Computed values

tetragonal Rh₃Zn [P4/mmm, tetragonal]; DFT-LDA; V/N 13.1 A^3/atom
hexagonal EuAgBi [P6₃mc, hexagonal]; DFT (PBEsol); V/N 26.4 A^3/atom [expt.: EuAgBi (P63/mmc): volume = 27.94 Å³/atom (diffraction)]
CuNbO3 [C2/m], -1.5% biaxial strain in the (100) plane; DFT (PBEsol); V/N 13.5 A^3/atom [expt.: unstrained CuNbO3 (C2/m): volume = 13.54 Å³/atom (diffraction)]
Hf2Si [I4/mcm], -1% uniaxial strain along [110]; TM; V/N 18.1 A^3/atom